Simulation summary

SnIr6Mo [P-6m2]
functional: GGA-PBE
magnetic moment: 0.00 μB per atom

Cd3LuCsTe5 [P3m1]
functional: r2SCAN meta-GGA
formation energy: -0.95 eV per atom

Al5Fe4Nb [Amm2]
functional: GGA-PBEsol
magnetic moment: 0.00 μB per atom

vacancy-ordered double perovskite cesium hafnium chloride
functional: r²SCAN+rVV10
formation energy: -2.41 eV per atom

hcp Ni [P63/mmc]
functional: GGA-PBE
volume: 10.9 Å³ per atom
experimental value: Ni (Fm-3m): volume = 10.94 Å³/atom (diffraction)

GdRh3B2 [P6/mmm]
functional: GGA-PBE
density: 10.10 g/cm³
energy above competing phases: -3 meV/atom
cohesive energy: 6.26 eV/atom
states at Fermi level: 0.49 per eV per atom

PbNaCsTe2 [I-4m2]
functional: r2SCAN meta-GGA
volume: 42.2 Å³ per atom

Bi2SrO6 [P63/mcm]
functional: an optimally tuned hybrid (PBE-based, with a spin-orbit correction)
computed excess of the least direct gap over the band gap, by the optimally tuned hybrid: 0.27 eV

Ba2Ga2Rh2F3 [P4/nmm]
functional: r2SCAN meta-GGA
formation energy: -2.42 eV per atom

antimony telluroiodide (SbTeI) [P3m1]
functional: HSE06 hybrid DFT
computed least direct gap: 1.24 eV

CrSb3O6 [Ima2]
functional: r²SCAN+U
magnetic moment: 0.00 μB per atom

trirutile WCr2O6
functional: r²SCAN+U
computed band gap: 1.78 eV

FeAl4(PO4)5 [P-1]
functional: r²SCAN+rVV10
density: 2.57 g/cm³
energy above competing phases: 36 meV/atom
cohesive energy: 5.86 eV/atom

Bi2Ca2Ra [Cmc21]
functional: r²SCAN+rVV10
formation energy: -1.05 eV per atom

B2 IrSc [Pm-3m]
functional: derived from r²SCAN and from the RPA on formation and cohesion (on PBE's orbitals)
correction by the RPA to the formation energy: 0.05 eV per atom

BaPd2InF [P4/nmm]
functional: r²SCAN+rVV10
formation energy: -1.55 eV per atom

PbNiBr6 [P42/m]
functional: HSE06 hybrid DFT
computed least direct gap: 1.16 eV

RuMn3Cu3CaO12 [R-3]
functional: r2SCAN meta-GGA
formation energy: -1.67 eV per atom

TaInS3I [P21]
functional: r²SCAN+rVV10
remark: the magnetic order is undecided
magnetic moment: 0.11 μB per atom

Cr2ZrH [C2/m]
functional: GGA-PBE
density: 6.80 g/cm³
energy above competing phases: 146 meV/atom
cohesive energy: 4.26 eV/atom
states at Fermi level: 0.58 per eV per atom

BeTa3B5 [P-62m]
functional: r2SCAN meta-GGA
volume: 9.3 Å³ per atom

OsNiLa2I [P-6m2]
functional: r2SCAN meta-GGA
formation energy: -0.74 eV per atom

Ba3SiO3 [Cmce]
functional: r2SCAN meta-GGA
magnetic moment: 0.00 μB per atom

PdCsF6 [R-3]
functional: r²SCAN+rVV10
magnetic moment: 0.12 μB per atom

lithium molybdate (Li2MoO4) [Pc], spin polarization neglected
functional: r2SCAN meta-GGA
volume: 13.3 Å³ per atom
experimental value: Li2MoO4 (R-3): volume = 13.49 Å³/atom (150 K, diffraction)

PbB2O3F2 [P31m]
functional: GGA-PBEsol
magnetic moment: 0.00 μB per atom

La2O3Te [Immm]
functional: r²SCAN+rVV10
density: 6.79 g/cm³
energy above competing phases: 143 meV/atom
cohesive energy: 6.25 eV/atom

AlNaK2H6 [Fm-3m]
functional: r2SCAN meta-GGA
density: 1.71 g/cm³
energy above competing phases: -31 meV/atom
cohesive energy: 2.38 eV/atom

IrU2C2 [I4/mmm]
functional: r2SCAN meta-GGA
volume: 15.3 Å³ per atom
experimental value: volume = 15.12 Å³/atom (diffraction)

lithium zinc nitride (LiZnN) [F-43m]
functional: r2SCAN meta-GGA
volume: 9.6 Å³ per atom
experimental value: volume = 9.67 Å³/atom (diffraction)

FeLiP [P4/nmm]
functional: GGA-PBE
volume: 13.3 Å³ per atom

PdIr3Na2B4 [C2]
functional: r2SCAN meta-GGA
volume: 14.3 Å³ per atom